First-principles data

| Formula | Space group | Case | Method | Remark | Result | measured |
|---|---|---|---|---|---|---|
| La5CoSb3 | P63/mcm | - | DFT (PBE) | - | energy of formation -0.87 eV per atom | - |
| wurtzite zinc oxide | - | ε_biax = -0.75% in the (0001) plane | PW91 | - | energy relative to the unstrained cell 1.358 meV/atom; mean in-plane stress, positive in tension -1.469 GPa | - |
| beta-tridymite SiO2 | P63/mmc | +2.4% uniaxial strain along [11-20] | r2SCAN meta-GGA | doubtful | hole mass (harmonic mean over directions) 1.565 m_e | - |
| SnSSe | - | sheet, +3% biaxial strain in its plane | DFT (PBE) | - | calculated smallest direct gap 1.357 eV | - |
| trigonal zinc selenide | P3m1 | - | revPBE | - | calculated band gap 1.42 eV | ZnSe (F-43m): band gap = 2.69 eV |
| ThCr2Si2-type BaCu2S2 | - | uniaxially strained by +1% along [100] | DFT (PBEsol) | - | volume 18.4 Å³ per atom | unstrained BaCu2S2 (Pnma): volume = 19.51 Å³/atom (diffraction) |
| rhombohedral AlGa4P3As2 | R3m | - | PET-OMat-S (machine-learned potential) | - | lowest optical phonon at the zone centre (negative if imaginary) 46.04 cm⁻¹ | - |
| trigonal BaAlSiH | P3m1 | ε_biax = +0.5% in the (0001) plane | PET-MAD-S 1.6 (machine-learned potential) | - | volume 21.3 Å³ per atom | - |
| orthorhombic Mo3ReS8 | Imm2 | +2% biaxial (001) strain at constant perpendicular cell length | PBE+D3(BJ) | - | density of states within about 0.4 eV of the Fermi level 0.259 states/eV per atom; energy relative to the unstrained cell 5.108 meV/atom; mean in-plane stress, positive in tension 2.391 GPa | - |
| trigonal Na2CuClBr2 | P3m1 | - | DFT (PBE) | - | energy of formation -1.16 eV per atom | - |
| chromium sulfide bromide | - | ultrathin sheet, in-plane uniaxial ε = -2.4%, ⊥ shortest lattice translation | WC | - | electron affinity 5.29 eV | - |
| natrite (sodium carbonate) | - | ε_biax = +1.5% in the (001) plane | HSE06@PBE | - | calculated band gap 5.95 eV | - |
| tetragonal Gd2CoGa4Al4 | P4/mmm | shear strain of +3.6% between the [110] and [001] directions | DFT (PBE) | - | net moment 1.25 μB per atom | - |
| tetragonal BaTiO3 | P4mm | +3% biaxial strain in the (110) plane, other dimensions held | MACE-MPA-0+D3(BJ) (machine-learned potential) | - | lowest optical phonon at the zone centre (negative if imaginary) -210.2 cm⁻¹ | - |
| BaSb2 | C2/m | - | PBE+D3 | doubtful: it includes the strain energy of another functional's geometry | energy of formation -0.68 eV per atom | - |
| tetragonal Hf2ZrSnO8 | I-42m | - | r²SCAN+rVV10 | - | calculated band gap 4.44 eV | - |
| orthorhombic TiGe3O8 | Immm | constrained to the SiGe3O8 lattice | DFT (PBEsol) | - | mean distance to the nearest neighbour 1.856 Å; mean distance from the Ti site to its 6 nearest neighbours 1.899 Å | - |
| orthorhombic BaCr2F10 | Fmm2 | - | r2SCAN meta-GGA | - | largest spin moment on one atom 1.970 μB | - |
| MnFePt2 | I-4m2 | -0.5% uniaxial strain along [001] | MACE-MPA-0 (machine-learned potential) | - | volume 14.4 Å³ per atom | - |
| AlBN2 | Imm2 | +1.6% uniaxial strain along [010] | HSE06 hybrid DFT | - | calculated band gap 3.57 eV | - |
| orthorhombic CoPbH3 | Cmcm | - | DFT-LDA | - | volume 10.3 Å³ per atom | - |
| monoclinic In3GaTe2Se2 | C2 | uniaxially strained by -1.6% along [001] | LAK | - | volume 34.6 Å³ per atom | - |
| rhombohedral PbSrNF | R3m | - | SevenNet-0 (machine-learned potential) | doubtful: it relaxed to a cell whose proportions differ from the given one's by over 8% | elastic constant C44 1.01 GPa; Poisson's ratio (Hill average) 0.354 | - |
| monoclinic Cd2Si2S3Te3 | C2/m | - | DFT-LDA | without LO-TO splitting | top optical phonon 417 cm⁻¹ | - |
| Cd8S3Te5 | P3m1 | +2% uniaxial strain along [0001] | SCAN | - | calculated band gap 0.26 eV | - |
| L10 MnPd | - | shear strain of +3% between the [100] and [001] directions | DFT (PBE) | - | net moment 0.00 μB per atom | - |
| rhombohedral BAlAsSb | R3m | - | rSCAN | - | hole mass (harmonic mean over directions) 0.219 m_e | - |
| rhombohedral K2Si3C | R32 | - | DFT (PBE) | - | density 1.702 g/cm³; mean distance to the nearest neighbour 2.352 Å; lattice constant a 8.681 Å; lattice constant c 15.65 Å; mean distance from the K site to its first shell of neighbours 3.823 Å | - |
| trigonal Mo2SSe3 | P3m1 | - | rSCAN | - | calculated band gap 0.77 eV | - |
| Ba2TiRuO6 | P4/mmm | - | DFT (PBE) | - | net moment 0.07 μB per atom | - |
| B1 indium nitride | - | shear strain of +0.75% between the [110] and [001] directions | DFT (PBEsol) | doubtful: the gap is so narrow that the bands may be crossed or inverted | calculated smallest direct gap 0.893 eV | unstrained InN (P63mc): band gap = 0.69 eV |
| olivine-type NaGdGeO4 | - | - | PBE+U | - | largest spin moment on one atom 6.840 μB | - |